DFT (PBE) predicts that the tetragonal LaC2(110) surface in I4/mmm (11.0 Å film) has a work function Φ of 2.32 eV.
DFT (PBE) predicts that the WC(10-10) surface in P63/mmc (12.6 Å film) has a work function Φ of 4.62 eV. Measurements on WC (P-6m2) find a work function of 4.3 eV (approximate value).
DFT (PBEsol) predicts that the TaVC2(110) surface in P4/mmm (6.5 Å film) has a work function Φ of 3.83 eV.
optB88-vdW gives the AuCd(11-20) surface in R-3m (6.0 Å film) a work function Φ of 4.40 eV.
DFT (LDA) predicts that the TiGeSi(100) surface in Fdd2 (3.7 Å film) has a work function Φ of 4.25 eV.
DFT (r2SCAN) gives the SrCo2P2(101) surface in I4/mmm (3.5 Å film) a work function Φ of 4.44 eV.
PW91 gives the (111) surface of AuBi2 in Fm-3m (12.3 Å film) a work function Φ of 4.06 eV.
DFT (PBEsol) gives the W(110) surface (11.2 Å film) a work function Φ of 4.86 eV. When the (110) surface of W (Im-3m) is measured, the work function is 5.3 eV (single crystal, (110) face, Richardson work function, from slope of Richardson plot, thermionic emission).
DFT (PBEsol) gives a film, in (110) orientation, of TiNbRu2 (about 9 Å thick, with Ir for the outermost Ru) a work function Φ of 4.40 eV.
DFT (PBEsol) gives the NiFe(11-20) surface in P-6m2 (6.2 Å film) a work function Φ of 4.36 eV.
DFT (r2SCAN) predicts that the (11-20) surface of Pb4SnS2Te3 in R-3m (6.6 Å film) (remark: doubtful) has a work function Φ of 4.19 eV.
DFT (PBE) predicts that a 2D sheet of Ge2SSe3 (remark: doubtful) has a work function Φ of 5.48 eV.
HSEsol predicts that the TaAs(100) surface in I41md (8.6 Å film) (remark: doubtful: the step to a band edge, which was taken from another method's bands, may not hold here) has a work function Φ of 5.07 eV.
DFT (r2SCAN) gives the (001) facet of ferrite (Fe) (8.5 Å film) a work function Φ of 3.71 eV. In the lab, it shows a work function of 4.67 eV ((001) face).
optB88-vdW gives the Ru3Ga(0001) surface in P63/mmc (8.6 Å film) a work function Φ of 4.97 eV.
DFT (PBE) gives the Zr3CN2(010) surface in Immm (6.9 Å film) a work function Φ of 2.55 eV.
PW91 predicts that the YInN2(110) surface in P4/mmm (7.2 Å film) has a work function Φ of 3.78 eV.
DFT (PBE) predicts that the Zr3RuW2Si3(010) surface in Amm2 (12.2 Å film) has a work function Φ of 3.86 eV.
DFT (PBEsol) predicts that the (010) surface of TaWSi4 in Cmmm (4.0 Å film) has a work function Φ of 4.45 eV.
DFT (PBE) predicts that the ZrSi2(110) surface in Fddd (11.0 Å film) has a work function Φ of 3.81 eV. In experiments on ZrSi2 (Cmcm), the work function is 4.1 eV.
DFT (PBE) predicts that a (110) film of Cu (about 10 Å thick, with Fe for the outermost Cu) has a work function Φ of 3.97 eV.
DFT (r2SCAN) predicts that a 2D sheet of NbSe2 in P63/mmc (5 layers) has a work function Φ of 5.76 eV. In the lab, NbSe2 (P63/mmc) shows a work function of 5.9 eV.
DFT (PBE) gives the VGeSn(010) surface in Fdd2 (6.7 Å film) (remark: doubtful) a work function Φ of 4.22 eV.
r2SCAN+SOC predicts that the (001) surface of rock-salt ZrN in Fm-3m (18.2 Å film) has a work function Φ of 2.11 eV. Experimentally, ZrN (Fm-3m) has a work function of 3.9 eV.